DFT results

With vdW-DF-cx, we obtain for CoRh(11-20) (P-6m2) (thickness t = 5.2 Å) (remark: doubtful: it includes the strain energy of another functional's geometry) a surface energy per unit area of 3.10 J m-2.
With LDA (VWN), we obtain for FeCo(100) (Cmmm) (thickness t = 5.6 Å) a total magnetic moment per atom of 2.23 μ_B/atom.
Calculations on MnFeNi2 (P4/mmm) with SevenNet-0 (machine-learned potential) yield a compression modulus of 102 GPa.
Calculations on the (010) surface of GaAl3As3Sb (Cm) (4.1 Å film) with PBE+D3(BJ) yield an IP of 5.25 eV.
Calculations on layered TiLiO₂(11-20) (thickness t = 7.2 Å) with DFT-LDA yield a vacuum work function of 2.72 eV.
Calculations on Bi_Te (site 2 of 3) in MoWSeTe₃ (P-3m1) (substituted fraction x = 1/18) with rev-vdW-DF2 (remark: doubtful) yield a net spin magnetic moment per cell of 0.202 Bohr magnetons and a maximum local spin moment of 0.030 Bohr magnetons.
Calculations on As_C (site 8 of 8) in TiSiC₂ (Cm) (substituted fraction x = 1/24) with r2SCAN meta-GGA yield a net spin magnetic moment per cell of 1 Bohr magnetons and a maximum local spin moment of 0.102 Bohr magnetons.
With DFT-LDA, we obtain for V_Te (q = 0) (site 2 of 4) in Mo₃WTe₈ (P-6m2) (36-atom supercell, referenced to the pure elements) (remark: doubtful: it includes the strain energy of another functional's geometry) a defect formation enthalpy ΔHf of 2.75 eV.
Calculations on B2 WMo with SevenNet-0 (machine-learned potential) yield an atomic volume of 16.1 Å^3/atom.
Calculations on the (101) surface of rutile GeO2 (P42/mnm) (4.8 Å film) with PBEsol+D3(BJ) yield a theoretical lowest direct bandgap of 3.420 eV. Experimentally, bulk GeO2 (rutile, P42/mnm) has a band gap of 4.68 eV (10 K, optical absorption).
With DFT (PBE), we obtain for Se_S (q = 0) (site 2 of 2) in Cd₃SSeTe (P3m1) (36-site supercell) an average outward relaxation of the first-neighbor shell around the defect of 0.088 angstrom and a largest displacement of a host atom of 0.096 angstrom.
Calculations on Ge_Si in SnMg₂SiN₄ (C2) (substituted fraction x = 1/4) with DFT (PBEsol) yield a theoretical max. energy gap near EF of 2.063 eV and a theoretical energy gap between occupied and unoccupied states of 2.063 eV.